MgAg2Zn (Fm-3m): theory against experiment

Volume: calculated: LAK 17.8 Å³/atom; rSCAN 16.51 Å³/atom; r²SCAN 16.55 Å³/atom; PET-OMAD-S (machine-learned potential) 16.2 Å³/atom; GGA-PBEsol 16.22 Å³/atom; GGA-PBE 17.15 Å³/atom; LDA 15.52 Å³/atom; WC 16.31 Å³/atom; r2SCAN+rVV10 16.29 Å³/atom; MACE-MPA-0 (machine-learned potential) 17.07 Å³/atom; vdW-DF-C09 16.27 Å³/atom; vdW-DF-cx 16.54 Å³/atom; OFR2 16.19 Å³/atom; PET-MAD-S 1.6 (machine-learned potential) 16.54 Å³/atom | measured: 16.78 Å³/atom (diffraction)
Lattice constant a: calculated: r²SCAN 6.422 Å; GGA-PBEsol 6.376 Å | measured: 6.452 Å (diffraction)